DFT results

compound, space group, case, theory, remark, result, measured
Zn₃PbSSe₂Te, "Pm, no. 6", -, optB86b-vdW, -, heat of formation -0.50 eV atom⁻¹, -
CaSn2ZnS4, P4mm, at 2 GPa, LDA, -, electronic density of states near the Fermi level (within about 0.2 eV) 0.191 states/eV per atom, -
ZrN, "P6₃/mmc, no. 194", -, LDA, doubtful, Fermi velocity averaged over the Fermi surface 4.870 10⁵ m/s, -
BiVO₄, "Cmmm, no. 65", -, SevenNet-l3i5 (machine-learned potential), -, bulk modulus 149 GPa, BiVO4 (C2/c): bulk modulus = 150 GPa
GaPO₄, "C222₁, no. 20", -0.8% [010] uniaxial strain, PBEsol, -, electron effective mass 0.54 m_0, -
InGa₂AlP₄, "Cm, no. 8", strained +4.5% in shear between [010] and [001], PBEsol, -, energy relative to the unstrained structure 5.971 meV per atom; shear stress 1.981 GPa, -
CdGeI₄, "Pm, no. 6", -1.5% [010] uniaxial strain, PBE+D3(BJ), -, largest I–ligand distance in the first coordination shell 3.019 Å; average strain perpendicular to the loading direction 0.422 %, -
Se, "C2/m, no. 12", -, PET-MAD-S 1.6 (machine-learned potential), -, atomic volume 23.3 Å³/atom, Se (P21/c): volume = 30.28 Å³/atom (diffraction)
BiFeO₃, "R3m, no. 160", -, LDA+U, -, net magnetization 1.00 μ_B/atom, "BiFeO3 (perovskite): saturation moment per atom = 0.01 μB (in a saturating field, 5 K, weak ferromagnetism of canted antiferromagnet, epitaxial film, SQUID magnetometry)"
YScIn2N4, I4/mmm, -, PBE, doubtful, electronic density of states near the Fermi level (within about 0.2 eV) 0.010 states/eV per atom, -
B1 YSe, -, -, PBE, -, electronic density of states near the Fermi level (within about 0.2 eV) 0.509 states/eV per atom; Fermi velocity averaged over the Fermi surface 8.343 10⁵ m/s, -
In₂AlAs₂Sb, "Imm2, no. 44", -, PBE, -, heat of formation -0.22 eV atom⁻¹, -
Zr₂GeSiO₈, "I4̄, no. 82", -, LDA, -, atomic volume 9.9 Å³/atom, -
ordered Hg₀.₅Zn₀.₅S, "Cm, no. 8", -1.5% [010] uniaxial strain, SCAN, -, electron effective mass 0.10 m_0, -
sulvanite Cu₃VS₄, "P4̄3m, no. 215", -, PBEsol, -, atomic volume 18.9 Å³/atom, volume = 19.59 Å³/atom (diffraction)
NaHHf₂O₅, "Cm, no. 8", -, SCAN, -, directionally averaged hole effective mass (harmonic mean) 1.673 m_0, -
SnZn3Se2Te2, Pm, -, rev-vdW-DF2, -, electronic density of states near the Fermi level (within about 0.2 eV) 0.275 states/eV per atom, -
wurtzite InSb, "P6₃mc, no. 186", (101̄0)-plane biaxial strain: +1%, PBE, -, energy relative to the unstrained structure 1.517 meV per atom; mean in-plane stress (negative in compression) 0.701 GPa, -
Y₂ScAlO₆, "P6̄m2, no. 187", "under biaxial strain of +1% in the (0001) plane, other dimensions fixed", PBEsol, -, energy relative to the unstrained structure 2.973 meV per atom; mean in-plane stress (negative in compression) 3.711 GPa, -
AgAuI₂, "P3m1, no. 156", -, PET-OMAD-S (machine-learned potential), -, heat of formation -0.14 eV atom⁻¹, -
rock-salt VN, -, -, PBEsol, doubtful: two programs disagree under PBEsol, G_H 173.1 GPa; Hill-averaged Young's modulus 444.0 GPa; stiffness matrix element C11 680.6 GPa; Voigt-Reuss-Hill Poisson ratio ν_VRH 0.283; isotropic aggregate V_P 9.514 km s⁻¹; polycrystalline shear wave velocity 5.234 km s⁻¹, "shear modulus = 142 GPa (NaCl type), Young's modulus = 357 GPa (NaCl type); VN (Fm-3m): C11 = 533 GPa (film, line-focus acoustic microscopy), Poisson's ratio = 0.256 (film, VRH average of measured elastic constants)"
Ti₃VO₈, "C2/m, no. 12", -, r2SCAN, doubtful: it includes the strain energy of another functional's geometry, heat of formation -3.13 eV atom⁻¹, -
L12 FeCu₃, "Pm3̄m, no. 221", -, EAM (force field), not the ground state, bulk modulus 130 GPa, -
zinc-blende CdO, -, -, optB88-vdW, -, G_H 15.26 GPa; Hill-averaged Young's modulus 43.59 GPa; stiffness matrix element C11 108.1 GPa; stiffness matrix element C12 97.67 GPa; stiffness matrix element C44 30.17 GPa; Voigt-Reuss-Hill Poisson ratio ν_VRH 0.428, -
O3Br, -, sheet, PBE, -, unit-cell parameter a 9.479 Å; lattice constant b 11.00 Å; distance between the outermost atomic planes 2.421 Å, -
BiFeO₂S, "P4mm, no. 99", -, HSE06, -, maximum local spin moment 3.883 μB, -
Au₄In₃Sn, "Pmm2, no. 25", (010)-plane biaxial strain: -3%, PBE, "doubtful: the k-mesh, or the interpolation on it, may be too coarse", electronic density of states near the Fermi level (within about 0.2 eV) 0.323 states/eV per atom, -
PbCaZrTiO₆, "F4̄3m, no. 216", -, MACE-MPA-0 (machine-learned potential), without LO-TO splitting, top zone-centre optical mode 822 cm-1, -
8H-ZnS, -, "under biaxial strain of +2% in the (0001) plane, other dimensions fixed", PBEsol, -, directionally averaged hole effective mass (harmonic mean) 0.358 m_0; energy relative to the unstrained structure 8.019 meV per atom; mean in-plane stress (negative in compression) 3.454 GPa, "unstrained ZnS (wurtzite, P63mc): hole mass = 0.6 m_e"
In₂NP, "P3m1, no. 156", (101̄0)-plane biaxial strain: -0.8%, r2SCAN, -, electronic density of states near the Fermi level (within about 0.2 eV) 0.090 states/eV per atom; energy relative to the unstrained structure 1.306 meV per atom; mean in-plane stress (negative in compression) -1.242 GPa, -
Mg₂CaHgSe₄, "R3m, no. 160", -, SevenNet-l3i5 (machine-learned potential), -, lowest zone-centre optic mode frequency (negative when imaginary) 13.25 cm-1, -
Pb₈S₃Se₃Te₂, "Pm, no. 6", -, rev-vdW-DF2, doubtful, directionally averaged hole effective mass (harmonic mean) 0.267 m_0, -